{"formula": "NaSb", "sg": "P21/c", "xc": "BEEF-vdW", "cell length a [Å]": 6.871, "b lattice parameter [Å]": 6.408, "cell length c [Å]": 12.633, "angle between the a and c axes [deg]": 117.22, "observed": "a = 6.8, b = 6.34, c = 12.48 Å (experimental cell quoted from Crystal Structures 1, on the paper's own axes)"}
{"formula": "spinel CdCr2S4", "sg": "Fd-3m", "xc": "revPBE", "remark": "of the electrons alone, at long wavelengths", "refractive index n": 3.14, "optical birefringence": 0.000, "observed": "refractive index = 2.84 (polycrystal, at 10000 nm, hot-pressed)"}
{"formula": "hexagonal Laves phase ScFe2", "sg": "P63/mmc", "xc": "r²SCAN+rVV10", "cell length a [Å]": 4.968, "cell length c [Å]": 8.102, "observed": "a = 4.953, c = 8.093 Å (C14 MgZn2 type, polycrystal, X-ray diffraction)"}
{"formula": "NaCl-type ThS", "xc": "HSE06, corrected for spin-orbit coupling", "formation enthalpy [eV atom⁻¹]": -1.99, "observed": "formation enthalpy = -94.5 kcal/mol (single crystal, 298 K)"}
{"formula": "rock-salt TaC", "sg": "Fm-3m", "xc": "rev-vdW-DF2", "shear modulus (isotropic average) [GPa]": 224, "polycrystalline Young's modulus E [GPa]": 548, "effective isotropic Poisson ratio": 0.227, "single-crystal elastic constant C11 [GPa]": 753, "single-crystal elastic constant C12 [GPa]": 125, "single-crystal elastic constant C13 [GPa]": 125, "observed": "shear modulus = 221 GPa, Young's modulus = 540 GPa, Poisson's ratio = 0.24 (experiment of Brown et al. 1966), C11 = 550 GPa (B1, single crystal, neutron data), C12 = 150 GPa (B1, single crystal, neutron data)"}
{"formula": "LiCu3TiS4", "sg": "P-43m", "xc": "MS2", "formation enthalpy [eV atom⁻¹]": -0.83}
{"formula": "sphalerite-type CuF", "xc": "B3LYP", "cell length a [Å]": 4.914}
{"formula": "AlSb", "xc": "r²SCANh", "high-frequency dielectric constant": 9.68, "observed": "electronic permittivity = 10.2 (optical dielectric constant)"}
{"formula": "SrB4O7", "sg": "Pmn21", "xc": "MACE-MPA-0 (a learned potential that was trained on PBE), at its own relaxed structure and not DFT's", "formation enthalpy [eV atom⁻¹]": -2.56, "observed": "formation enthalpy = -3332.6 kJ/mol (orthorhombic, 298 K)"}
{"formula": "ZnO", "xc": "DFT (PBE)", "volume per atom [Å3/atom]": 12.3, "observed": "volume = 11.90 Å³/atom (293 K, diffraction)"}
{"formula": "orthorhombic PdGe", "xc": "r²SCAN+rVV10", "cohesive energy (Ec) [eV atom⁻¹]": 4.69}
{"formula": "Pb4V2O4(Se2O5)(SeO3)4", "sg": "Fdd2", "xc": "optB86b-vdW", "volume per atom [Å3/atom]": 15.0, "observed": "volume = 15.07 Å³/atom (296 K, diffraction)"}
{"formula": "Na2MnGe2Se6", "sg": "I4/mcm", "xc": "rVV10", "calculated band gap Eg [eV]": 0.82, "observed": "optical gap = 1.93 eV (an indirect gap, at an unstated temperature, by UV-vis-NIR spectroscopy)"}
{"formula": "MoPt2-type VPt2", "sg": "Immm", "xc": "r²SCAN+D3", "cell length a [Å]": 2.715, "b lattice parameter [Å]": 3.803, "cell length c [Å]": 8.317, "observed": "a = 2.724, b = 8.302 Å (X-ray powder diffraction, on the paper's own axes)"}
{"formula": "InN", "xc": "optB86b-vdW", "K0 [GPa]": 129, "observed": "bulk modulus = 140 GPa (wurtzite, 300 K, adiabatic, derived from measured elastic constants)"}
{"formula": "CuFeS2", "sg": "I-42d", "xc": "MS2", "longitudinal wave velocity vl [km/s]": 5.18, "shear-wave speed [km/s]": 2.38, "Debye temperature TD [K]": 304, "observed": "longitudinal speed of sound = 4.72 km/s (tetragonal chalcopyrite, ceramic, 300 K, ultrasonic 5 MHz transducer), transverse speed of sound = 2.536 km/s (tetragonal chalcopyrite, ceramic, 300 K, ultrasonic 5 MHz transducer), Debye temperature = 319 K (tetragonal chalcopyrite, ceramic, 300 K, from elastic constants, derived from ultrasonic sound velocities)"}
{"formula": "LuFe2O4", "sg": "R-3m", "xc": "rVV10", "remark": "in its own antiferromagnetic order", "net magnetization [μ_B/atom]": 0.00, "observed": "net moment = 0.414 μB/atom (a saturated moment, from the magnetisation)"}
{"formula": "B2 CsAu", "xc": "BLYP", "volume per atom [Å3/atom]": 47.4, "observed": "volume = 38.60 Å³/atom (293 K, diffraction)"}
{"formula": "BaLa2ZnO5", "sg": "I4/mcm", "xc": "DFT (PBEsol)", "low-frequency dielectric constant": 32.9, "observed": "static permittivity = 20.3 (polycrystal, microwave dielectric measurement)"}
{"formula": "cubic ScF3", "xc": "revPBE", "low-frequency dielectric constant": 9.4}
{"formula": "α-KHF2", "sg": "I4/mcm", "xc": "PET-OMat, harmonic, on a structure that the potential relaxed and DFT didn't", "remark": "without LO-TO splitting", "top zone-centre optical mode [cm^-1]": 1505, "observed": "highest zone-centre phonon = 1450 cm⁻¹ (infrared absorption between 90 and 293 K)"}
{"formula": "rhombohedral LaAlO3", "sg": "R-3c", "xc": "HSEsol", "calculated minimum direct band gap [eV]": 5.41, "observed": "band gap = 5.6 eV (single crystal, optical measurement)"}
{"formula": "Ir", "xc": "RPBE", "net magnetization [μ_B/atom]": 0.00}
{"formula": "InAs", "xc": "r²SCAN+rVV10", "remark": "without LO-TO splitting", "top zone-centre optical mode [cm^-1]": 214, "observed": "highest zone-centre phonon = 221.8 cm⁻¹ (polycrystal, 295 K, micro-Raman)"}
{"formula": "monoclinic Li2ZrO3", "sg": "C2/c", "xc": "MS2", "cell length a [Å]": 5.341, "b lattice parameter [Å]": 9.018, "cell length c [Å]": 5.376, "angle between the a and c axes [deg]": 111.78, "observed": "a = 5.422, b = 9.022, c = 5.419 Å (neutron powder diffraction, on the paper's own axes)"}
{"formula": "Ni3P", "sg": "I-4", "xc": "optB88-vdW", "volume per atom [Å3/atom]": 11.0, "observed": "volume = 10.98 Å³/atom (diffraction)"}
{"formula": "Tl2CdSnSe4", "sg": "I-42m", "xc": "r2SCAN meta-GGA", "volume per atom [Å3/atom]": 28.9}
{"formula": "NaCrSi2O6", "sg": "C2/c", "xc": "HSE06 hybrid DFT", "single-crystal elastic constant C33 [GPa]": 303, "single-crystal elastic constant C44 [GPa]": 76.0, "single-crystal elastic constant C66 [GPa]": 102}
{"formula": "V5Ge3", "sg": "I4/mcm", "xc": "BEEF-vdW", "cell length a [Å]": 9.589, "cell length c [Å]": 4.842, "observed": "a = 9.566, c = 4.841 Å (polycrystal, powder X-ray diffraction)"}
{"formula": "Ni2ZrSn", "sg": "Fm-3m", "xc": "AM05", "volume per atom [Å3/atom]": 15.1, "observed": "volume = 15.45 Å³/atom (diffraction)"}
{"formula": "LiNO3", "sg": "R-3c", "xc": "DFT-LDA", "cell length a [Å]": 4.590, "cell length c [Å]": 14.326, "observed": "a = 4.692, c = 15.215 Å (single crystal, single-crystal X-ray diffraction)"}
{"formula": "Li2ZnGe", "sg": "F-43m", "xc": "DFT (PBEsol)", "volume per atom [Å3/atom]": 14.0, "observed": "volume = 14.28 Å³/atom (diffraction)"}